First-principles data

| Formula | Space group | System | Functional | Result | experiment |
|---|---|---|---|---|---|
| ordered In0.5Al1.5O3 | R3 | aluminum-site zirconium (Zr_{Al}) (site 1 of 3), 1-in-12 replacement | PBEsol | cell length a 5.039 angstrom; unit cell dimension c 13.42 angstrom; mean distance between the dopant and its 6 nearest neighbours 2.078 angstrom; lattice volume change on a per-atom basis 3.904 % | - |
| B1 Ga1 P2 | P-4m2 | gallium-site silicon (Si_{Ga}), Si doping level: 10% | r2SCAN | cell length a 3.479 angstrom; unit cell dimension c 5.130 angstrom; mean distance between the dopant and its 4 nearest neighbours 2.237 angstrom; lattice volume change on a per-atom basis -0.776 % | - |
| In3Ga2AlN6 | P3m1 | Cd substituting for Ga (site 2 of 2), 1 in 6 | r2SCAN | cell length a 3.365 angstrom; unit cell dimension c 16.56 angstrom; mean distance between the dopant and its 4 nearest neighbours 2.242 angstrom; lattice volume change on a per-atom basis 1.915 % | - |
| YScGaN3 | P3m1 | Cd substituting for Sc, 1 in 4 | PBEsol | cell length a 3.245 angstrom; unit cell dimension c 7.721 angstrom; mean distance between the dopant and its 6 nearest neighbours 2.354 angstrom; lattice volume change on a per-atom basis 1.324 % | - |
| CaNi2Si2 | I4/mmm | - | PBE | cell length a 4.002 angstrom; unit cell dimension c 9.661 angstrom; ρ 4.586 g/cm³; mean nearest-neighbour distance 2.468 angstrom; minimum distance between any two atoms 2.311 angstrom | a = 3.987, c = 9.672 Å (diffraction) |
| 4H-silicon carbide | - | - | PBE | cell length a 3.094 angstrom; unit cell dimension c 10.13 angstrom; ρ 3.172 g/cm³; mean nearest-neighbour distance 1.894 angstrom; shortest distance between non-H atoms 1.893 angstrom | a = 3.08 Å (4H, may contain about 1 at% Al, X-ray diffraction), density 3.19 g/cm³ (4-layer polytype, ceramic, sintered, mixed 4H/6H, powder with 0.22 wt% O) |
| Ge1 Mg1 S1 Se1 | R3m | - | PBE | cell length a 3.886 angstrom; unit cell dimension c 19.09 angstrom | - |
| Al2 Bi1 Sb1 | P-4m2 | bismuth-site selenium (Se_{Bi}), Se doping level: 12.5% | LDA | cell length a 4.370 angstrom; unit cell dimension c 6.210 angstrom; mean distance between the dopant and its 4 nearest neighbours 2.586 angstrom; lattice volume change on a per-atom basis -1.101 % | - |
| Al1 Na1 Si1 | - | thin film exposing the (100) face, thickness ≈ 8 Å | PBEsol | cell length a 4.103 angstrom; cell length b 7.297 angstrom; mean nearest-neighbour distance 2.689 angstrom; out-of-plane distance between the outermost atoms 6.177 angstrom | - |
| NbSi2C3 | R3 | N substituting for C (site 2 of 4), 1 in 12 | PBE | cell length a 5.531 angstrom; unit cell dimension c 15.86 angstrom; mean distance between the dopant and its 4 nearest neighbours 1.956 angstrom; lattice volume change on a per-atom basis -0.859 % | - |
| ordered Sn0.25Si0.75C | P3m1 | tin-site aluminum (Al_{Sn}), 1-in-4 replacement | PBEsol | cell length a 3.163 angstrom; unit cell dimension c 10.53 angstrom; mean distance between the dopant and its 4 nearest neighbours 1.978 angstrom; lattice volume change on a per-atom basis -2.274 % | - |
| ordered Cd0.25Zn0.75O | Pm | - | r2SCAN | cell length a 5.370 angstrom; cell length b 3.305 angstrom; unit cell dimension c 5.823 angstrom | - |
| Al2Te3 (aluminum telluride) | R3 | - | PBE+D3(BJ) | cell length a 7.170 angstrom; unit cell dimension c 20.69 angstrom | - |
| ordered InP0.5As0.5 | P3m1 | - | r2SCAN | cell length a 4.247 angstrom; unit cell dimension c 20.81 angstrom | - |
| ZrS2 | - | sheet | PBEsol | cell length a 3.628 angstrom; mean nearest-neighbour distance 2.547 angstrom; out-of-plane distance between the outermost atoms 2.899 angstrom; average distance from S to its 3 nearest neighbors 2.547 angstrom | - |
| Hf2 Se6 Zr1 | P-3m1 | zirconium-site bismuth (Bi_{Zr}), 1-in-4 replacement | PBE+D3(BJ) | cell length a 3.759 angstrom; unit cell dimension c 18.06 angstrom; mean distance between the dopant and its 6 nearest neighbours 2.831 angstrom; lattice volume change on a per-atom basis 1.115 % | - |
| Ge2 Ti1 W1 | Pmm2 | germanium-site gallium (Ga_{Ge}) (next to 6 Ge, 2 Ti and 4 W), Ga doping level: 6.25% | r2SCAN | cell length a 3.117 angstrom; cell length b 4.097 angstrom; unit cell dimension c 4.903 angstrom; mean distance between the dopant and its 12 nearest neighbours 2.819 angstrom; lattice volume change on a per-atom basis -0.060 % | - |
| Au2 O4 Sr1 | I4_1/a | strontium-site barium (Ba_{Sr}), 1-in-4 replacement | r2SCAN | cell length a 6.280 angstrom; unit cell dimension c 10.24 angstrom; mean distance between the dopant and its 8 nearest neighbours 2.730 angstrom; lattice volume change on a per-atom basis 2.236 % | - |
| body-centered cubic molybdenum | - | lead substitutional (Pb_{Mo}), Pb doping level: 6.25% | PBE | cell length a 3.191 angstrom; mean distance between the dopant and its 8 nearest neighbours 2.838 angstrom; lattice volume change on a per-atom basis 2.826 % | - |
| ScNbS2Se2 | C2/m | - | PBE+D3(BJ) | cell length a 12.18 angstrom; cell length b 3.513 angstrom; unit cell dimension c 6.249 angstrom; ρ 4.507 g/cm³; mean nearest-neighbour distance 2.519 angstrom; cell angle beta (conventional cell) 97.24 degrees | - |
| SnGeSTe | R3m | In substituting for Sn, 1 in 7 | PBE | cell length a 4.138 angstrom; unit cell dimension c 21.79 angstrom; mean distance between the dopant and its 3 nearest neighbours 2.831 angstrom; lattice volume change on a per-atom basis -0.059 % | - |
| CuZnS2 | P3m1 | - | PBEsol | cell length a 3.675 angstrom; unit cell dimension c 6.188 angstrom; ρ 4.430 g/cm³; mean nearest-neighbour distance 2.265 angstrom; minimum distance between any two atoms 2.248 angstrom | - |
| Ge7 Si5 | P3m1 | silicon-site antimony (Sb_{Si}) (site 4 of 5), 1-in-15 replacement | r2SCAN | cell length a 3.950 angstrom; unit cell dimension c 19.50 angstrom; mean distance between the dopant and its 4 nearest neighbours 2.626 angstrom; lattice volume change on a per-atom basis 1.928 % | - |
| MgHgB4C4 | P2/m | - | PBE | cell length a 4.629 angstrom; cell length b 2.743 angstrom; unit cell dimension c 10.04 angstrom | - |
| N3 Ta1 W2 | P-6m2 | nitrogen-site sulfur (S_{N}) (next to 6 W), 1-in-12 replacement | PBE | cell length a 2.935 angstrom; unit cell dimension c 8.806 angstrom; mean distance between the dopant and its 6 nearest neighbours 2.365 angstrom; lattice volume change on a per-atom basis 3.657 % | - |
| InBi | P4/nmm | Ge substituting for In, 6.25% Ge | PBEsol | cell length a 4.909 angstrom; unit cell dimension c 4.822 angstrom; mean distance between the dopant and its 12 nearest neighbours 3.422 angstrom; lattice volume change on a per-atom basis -0.322 % | - |
| 2H-lead iodide | P-3m1 | - | PBE+D3(BJ) | cell length a 4.559 angstrom; unit cell dimension c 6.971 angstrom; ρ 6.101 g/cm³; mean nearest-neighbour distance 3.240 angstrom; average distance from Pb to its 6 nearest neighbors 3.240 angstrom | a = 4.549 Å (CdI2 type), density 6.2 g/cm³ (300 K) |
| Li2ZrF6 (lithium hexafluorozirconate) | P-31m | - | PBEsol | cell length a 4.967 angstrom; unit cell dimension c 4.637 angstrom; ρ 3.672 g/cm³; mean nearest-neighbour distance 2.014 angstrom; minimum distance between any two atoms 2.013 angstrom | a = 4.98, c = 4.66 Å |
| ordered Al1.5Ga0.5O3 | R3 | aluminum-site zinc (Zn_{Al}) (site 2 of 3), 1-in-12 replacement | PBE | cell length a 4.895 angstrom; unit cell dimension c 13.32 angstrom; mean distance between the dopant and its 6 nearest neighbours 2.076 angstrom; lattice volume change on a per-atom basis 1.523 % | - |
| Al3 Hf4 | Cmmm | aluminum-site gallium (Ga_{Al}), 1-in-12 replacement | PBEsol | cell length a 5.306 angstrom; cell length b 9.184 angstrom; unit cell dimension c 5.341 angstrom; mean distance between the dopant and its 12 nearest neighbours 2.905 angstrom; lattice volume change on a per-atom basis -0.370 % | - |
| Lu1 O8 Ta2 Y1 | P2 | tantalum-site titanium (Ti_{Ta}) (site 2 of 2), 1-in-4 replacement | r2SCAN | cell length a 5.070 angstrom; cell length b 5.404 angstrom; unit cell dimension c 5.280 angstrom; mean distance between the dopant and its 6 nearest neighbours 2.029 angstrom; lattice volume change on a per-atom basis -1.180 % | - |
| Ba2 O6 Sc1 Ta1 | Amm2 | - | PBE | cell length a 8.391 angstrom; cell length b 5.878 angstrom; unit cell dimension c 5.890 angstrom | - |